{"formula": "MgLu2SiO6", "sg": "R-3", "xc": "SCAN+rVV10", "remark": "doubtful", "mh* (harmonic average over directions) [mₑ]": 2.175}
{"formula": "LaTeF", "sg": "R-3m, no. 166", "xc": "r2SCAN", "crystallographic density Dx [g/cm³]": 5.484, "⟨dNN⟩ [Å]": 2.862, "lattice constant a [Å]": 4.397, "lattice parameter c [Å]": 30.98, "average Te-site bond length (4 nearest neighbors) [Å]": 3.198}
{"formula": "Rb₂MgCdF₆ (rubidium magnesium cadmium fluoride)", "sg": "Fm-3m, no. 225", "xc": "r2SCAN", "crystallographic density Dx [g/cm³]": 4.643, "⟨dNN⟩ [Å]": 2.215, "lattice constant a [Å]": 8.449, "average Cd-site bond length (6 nearest neighbors) [Å]": 2.234}
{"formula": "AlPO₄", "sg": "P2₁, no. 4", "case": "under biaxial strain of +2.4% in the (001) plane, other dimensions fixed", "xc": "HSE06", "⟨dNN⟩ [Å]": 1.555, "shortest center-to-vertex distance in the Al coordination polyhedron [Å]": 1.728, "distance from Al to its farthest first-shell neighbor [Å]": 1.736}
{"formula": "CsGaS₂ (cesium gallium sulfide)", "sg": "I4/mcm, no. 140", "xc": "r2SCAN", "crystallographic density Dx [g/cm³]": 3.928, "⟨dNN⟩ [Å]": 2.567, "lattice constant a [Å]": 8.307, "lattice parameter c [Å]": 6.538, "mean interatomic distance between cesium and its 10 nearest neighbouring atoms [Å]": 3.528}
{"formula": "YAgSe₂ (yttrium silver selenide)", "sg": "C2/m, no. 12", "case": "(010) in-plane biaxial strain of +1%", "xc": "HSE12", "calculated minimum vertical band gap [eV]": 2.959}
{"formula": "Mg₅VO₆ (magnesium vanadium oxide)", "sg": "C2/m, no. 12", "xc": "PBEsol+SOC", "me* [mₑ]": 0.35}
{"formula": "Ga₃AlP₄ (gallium aluminum phosphide)", "sg": "R3m, no. 160", "case": "-1.6% [0001] uniaxial strain", "xc": "r2SCAN", "strain energy Es [meV per atom]": 2.967, "applied uniaxial stress (σ > 0 for tension) [GPa]": -2.766}
{"formula": "RbCdSbF₆", "sg": "P312, no. 149", "xc": "PBEsol", "remark": "without LO-TO splitting", "highest Γ-point phonon frequency [cm⁻¹]": 408}
{"formula": "TiSe2", "sg": "Pbcn", "case": "-0.8% biaxial strain in the (001) plane", "xc": "PBEsol", "atomic volume [A^3/atom]": 20.7, "measured": "unstrained TiSe2 (P-3m1): volume 21.80 Å³/atom (diffraction)"}
{"formula": "4H-Ge", "sg": "P63/mmc", "xc": "PET-OMat-S (machine-learned potential)", "remark": "without LO-TO splitting", "highest Γ-point phonon frequency [cm⁻¹]": 277, "measured": "Ge (diamond cubic, Fd-3m): highest zone-centre phonon 300.5 cm⁻¹ (300 K, micro-Raman spectroscopy)"}
{"formula": "NbAl", "sg": "Cmmm", "xc": "WC+SOC", "N(E) within ~0.2 eV of EF [states/eV per atom]": 0.461, "mean magnitude of the group velocity on the Fermi surface [10⁵ m/s]": 5.471}
{"formula": "TaMoVCrC₂", "sg": "P4mm, no. 99", "xc": "PBEsol", "atomic volume [A^3/atom]": 11.2}
{"formula": "LuAlTa₂O₈ (lutetium aluminum tantalum oxide)", "sg": "P2/m, no. 10", "xc": "PET-OMAD-S (machine-learned potential)", "remark": "without LO-TO splitting", "highest Γ-point phonon frequency [cm⁻¹]": 803}
{"formula": "TeSeO₄", "sg": "C222₁, no. 20", "xc": "AM05", "remark": "doubtful: it includes the strain energy of another functional's geometry", "excess enthalpy over a mechanical mixture of P41212 TeO₂ and P41212 SeO₂ [meV per atom]": 11.29}
{"formula": "YSc₂In₂N₅ (yttrium scandium indium nitride)", "sg": "C2/m, no. 12", "xc": "PBEsol", "formation energy from the elements [eV/atom]": -1.12}
{"formula": "Co5IrNi3", "sg": "P31m", "xc": "r2SCAN", "remark": "without LO-TO splitting", "highest Γ-point phonon frequency [cm⁻¹]": 278}
{"formula": "Cu₃Si (copper silicide)", "sg": "I4/mmm, no. 139", "xc": "MS-B86bl", "atomic volume [A^3/atom]": 11.6}
{"formula": "ZnCd₂Se₃ (zinc cadmium selenide)", "sg": "P3m1, no. 156", "case": "-1% [0001] uniaxial strain", "xc": "PBEsol+U", "calculated minimum vertical band gap [eV]": 0.630, "measured": "unstrained ZnCd2Se3 (alloy, P63mc): band gap 1.99 eV (295 K, photoluminescence)"}
{"formula": "RbLiMgSe₂ (rubidium lithium magnesium selenide)", "sg": "I-4m2, no. 119", "xc": "TASK", "mh* (harmonic average over directions) [mₑ]": 1.236}
{"formula": "CaCdO₂ (calcium cadmium oxide)", "sg": "P3₁21, no. 152", "case": "fixed SrCdO₂ cell", "xc": "PBEsol", "static k value": 12.9}
{"formula": "PdAuZn intermetallic", "sg": "Cm, no. 8", "xc": "r2SCAN", "calculated VBM–CBM gap [eV]": 0.00}
{"formula": "Cu₃NbSe₂Te₂", "sg": "Cmm2, no. 35", "xc": "vdW-DF3-opt1", "calculated minimum vertical band gap [eV]": 1.438}
{"formula": "kotulskite (PdTe)", "sg": "P6₃/mmc, no. 194", "case": "+2.4% [1-100] uniaxial strain", "xc": "r2SCAN", "remark": "doubtful", "mean magnitude of the group velocity on the Fermi surface [10⁵ m/s]": 5.732}
{"formula": "Ti2PdNi3Al2", "sg": "P-4m2", "xc": "HSEsol+SOC", "atomic volume [A^3/atom]": 12.8}
{"formula": "calcite (CaCO₃)", "case": "P = 4 GPa", "xc": "HSE06", "atomic volume [A^3/atom]": 11.9, "measured": "CaCO3 (R-3c) at ambient pressure: volume 12.14 Å³/atom (diffraction)"}
{"formula": "CdPSeO₂", "sg": "C2/m, no. 12", "xc": "rVV10", "mh* (harmonic average over directions) [mₑ]": 0.806}
{"formula": "Ti₂Ni₃ intermetallic", "sg": "C2/m, no. 12", "xc": "r2SCAN", "lowest q = 0 optical phonon frequency ν_opt (minus sign if imaginary) [cm⁻¹]": 155.2}
{"formula": "LaPtNiAl intermetallic", "sg": "R3m, no. 160", "xc": "PET-OMat-S (machine-learned potential)", "atomic volume [A^3/atom]": 20.1}
{"formula": "Mg₂Y₂Cu₂AsP₃", "sg": "Cm, no. 8", "xc": "r2SCAN", "mean interatomic distance between phosphorus and its 7 nearest neighbouring atoms [Å]": 2.676, "mean interatomic distance between arsenic and its 7 nearest neighbouring atoms [Å]": 2.653}
{"formula": "MoP (molybdenum phosphide)", "sg": "Fm-3m, no. 225", "xc": "PBEsol", "N(E) within ~0.2 eV of EF [states/eV per atom]": 1.210, "mean magnitude of the group velocity on the Fermi surface [10⁵ m/s]": 3.892, "E − E(WC-type) [meV per atom]": 702.0}
{"formula": "chalcopyrite BeGeN₂", "xc": "PBEsol", "remark": "doubtful", "me* [mₑ]": 0.37}